1. alpha-quartz silica [P3221, #154], Mg-vacancy pair (Mg_Si–V_O): DFT-r2SCAN binding energy (positive if they attract) (Mg_Si(-1) + v_O(+2) → Mg_Si–v_O(+1)) 4.06 eV, binding energy (positive if they attract) (Mg_Si(-1) + v_O(0) → Mg_Si–v_O(-1)) 2.57 eV, binding energy (positive if they attract) (Mg_Si(-2) + v_O(0) → Mg_Si–v_O(-2)) 0.54 eV
2. Ag0.1Cu0.9GaTe2 [I-42d, #122], random-alloy phase: DFT-HSE06 calculated band gap with spin-orbit coupling 1.18 eV, calculated gap bowing 0.27 eV
3. monoclinic zirconia [P21/c, #14], C-Si pair (C_O–Si_Zr): DFT-r2SCAN binding energy (positive if they attract) (C_O(+3) + Si_Zr(0) → C_O–Si_Zr(+3)) 2.68 eV, binding energy (positive if they attract) (C_O(+2) + Si_Zr(0) → C_O–Si_Zr(+2)) 2.87 eV, binding energy (positive if they attract) (C_O(-2) + Si_Zr(0) → C_O–Si_Zr(-2)) 1.02 eV
4. Ge3Si(100) surface [P-4m2, #115], GeSi-terminated, with 2 Ge beneath, from the bulk band edges: DFT-HSE06 ionization potential 5.08 eV
5. CaSeO3 (calcium selenite) [P21/c, #14], (10-1) facet, O-terminated, with O and CaO beneath, from the bulk band edges: DFT-HSE06 electron affinity 1.72 eV
6. BiO2Y2 [I4/mmm, #139], dilute Co impurity: DFT-r2SCAN (remark: it replaces Bi; with a chemical potential of -0.93 eV for the replaced atom) heat of solution from its element 2.28 eV
7. α-silicon nitride [P31c, #159], O substitutional on N (O_N), 6c site (0.0, 0.69, 0.04), most favorable growth conditions for this defect: r2SCAN with HSE06 band edges formation energy with Fermi level at valence band top (charge +1) -1.38 eV, formation energy with Fermi level at valence band top (charge -1) 7.04 eV
8. O17P6Sr2 [P21, #4], H at an interstitial site (H_i), growth conditions giving the lowest defect formation energy: r2SCAN with HSE06 band edges formation energy with Fermi level in mid gap 1.33 eV
9. BiO(NO3) [Pcca], O vacancy, site 4d at 0.25 0 0.01: DD-RSH-CAM (remark: further charges may be stable) transition level above valence band (+2/0) 3.23 eV, transition level below conduction band (+2/0) 1.86 eV
10. wakefieldite (yttrium orthovanadate): DFT-r2SCAN calculated least direct gap 3.34 eV [experimental value: band gap = 3.8 eV (zircon, single crystal, optical absorption and reflectance)]
11. C22H24Eu2O16 [P-1, #2]: DFT-HSE06 calculated layer band gap 2.85 eV
12. Ag2SSnTe2 [Cmc21, #36], F substitutional on Te (F_Te): DFT-HSE06 transition level above valence band (+1/-1) 0.44 eV, transition level below conduction band (+1/-1) 0.15 eV
13. SrCaZnP2 [Cmc21], Sr vacancy, in the growth that favours it most: r2SCAN with HSE06 band edges formation energy with Fermi level at valence band top (charge +3) 3.18 eV, formation energy with Fermi level at valence band top (charge +2) 2.91 eV, formation energy with Fermi level at valence band top (charge +1) 3.76 eV, formation energy with Fermi level at valence band top (charge 0) 2.89 eV, formation energy with Fermi level at valence band top (charge -2) 3.28 eV
14. La2MgNi2(201) surface [P4/mbm, #127], Ni-terminated, with La beneath: DFT-r2SCAN work function 2.96 eV
15. chalcopyrite magnesium silicon phosphide, P vacancy (V_P): r2SCAN with HSE06 band edges transition level above valence band (0/-1) 1.55 eV, transition level below conduction band (0/-1) 0.45 eV
16. Cd2Sb2Sr(10-12) surface [P-3m1, #164], terminated by half a plane of Sr, with Cd beneath: r2SCAN+rVV10 surface energy 0.66 J/m²
17. Ba3S4SnTe [Cmcm, #63], Nd substitutional on Ba (Nd_Ba), on the 4c site with fractional coordinates (0, 0.05, 0.25): r2SCAN+rVV10 with HSE06 band edges (remark: 4f levels left out) transition level above valence band (+1/-1) 1.67 eV, transition level below conduction band (+1/-1) 1.09 eV
18. FePdTeO6 [P42nm]: DFT-r2SCAN net magnetic moment 0.00 μB per atom
19. Ni2O7Sc2 [Fd-3m, #227], self-localized electron: DFT-r2SCAN (remark: no self-trapped carrier was found) trapping energy 0.00 eV
20. CuInMgTe3 [Cm, #8], Mg vacancy (V_Mg): DFT-HSE06 transition level above valence band (-1/-2) 0.38 eV, transition level below conduction band (-1/-2) 1.03 eV
21. AgAlO2 [Pna21], Si on Al's site: r2SCAN with HSE06 band edges transition level above valence band (+1/0) 2.32 eV, transition level below conduction band (+1/0) 0.07 eV
22. Ti3C2N [Immm], neutral C vacancy, C-rich: DFT-r2SCAN unrelaxed formation energy 1.63 eV, change of net moment 0.0 μB
23. AsBa2BrSe3 [Pnma, #62], N substitutional on Se (N_Se), 8d: 0.21, 0.0, 0.42: r2SCAN+rVV10 with HSE06 band edges zero phonon line (electron capture at charge 0) 1.65 eV, relaxation energy (electron capture at charge 0) 0.47 eV, mean phonon energy (electron capture at charge 0) 21 meV, lower bound on the Huang Rhys factor (electron capture at charge 0) 22.7, classical barrier to nonradiative capture (electron capture at charge 0) 0.73 eV, emission peak if radiative (electron capture at charge 0) 1.18 eV
24. pyrite iron disulfide(110) surface [Pa-3, #205], S-terminated, with Fe2S2 beneath, from the bulk band edges: DFT-HSE06 electron affinity 4.16 eV
25. stannite-type copper zinc germanium selenide(001) surface, terminated by half a plane of Cu, with 2 Se beneath: DFT-r2SCAN surface energy 0.38 J/m²
26. hexagonal gallium nitride, Al-Al pair (Al_Ga–Al_Ga): DFT-HSE06 (remark: shallow levels aren't counted) only stable charge 0 e
27. Bi6Cr2O15 [Ccc2], (100) surface, ending in half a plane of O over O and O, from the bulk band edges: DFT-HSE06 ionization potential 7.42 eV
28. BiClMnS2(101) surface [Pnma, #62], Cl-terminated, with S beneath, from the bulk band edges: DFT-HSE06 ionization potential 6.52 eV
29. HgP2(010) surface [Pna21, #33], Hg-terminated, with P beneath and, on the other side, P-terminated, with P beneath: DFT-r2SCAN mean surface energy 0.63 J/m², mean tensile surface stress averaged over directions 0.8 N/m
30. 2H-molybdenum disulfide [P63/mmc, #194], F-Se pair (F_S–Se_S): DFT-r2SCAN (remark: F_S–Se_S(0) has its parts in two layers) transition level above valence band (+1/0) 0.43 eV
31. Ba2Se2SiTe2(10-1) surface [P21/m, #11], Ba-terminated, with Te beneath, from the bulk band edges: DFT-HSE06 electron affinity 2.16 eV
32. CaGeO5Si [C2/c, #15], Fe substitutional on Ge (Fe_Ge): r2SCAN with HSE06 band edges (remark: further charges may be stable) transition level above valence band (+1/0) 1.19 eV, transition level below conduction band (+1/0) 4.53 eV, transition level above valence band (0/-1) 2.47 eV, transition level below conduction band (0/-1) 3.25 eV, transition level above valence band (-1/-2) 4.91 eV, transition level below conduction band (-1/-2) 0.81 eV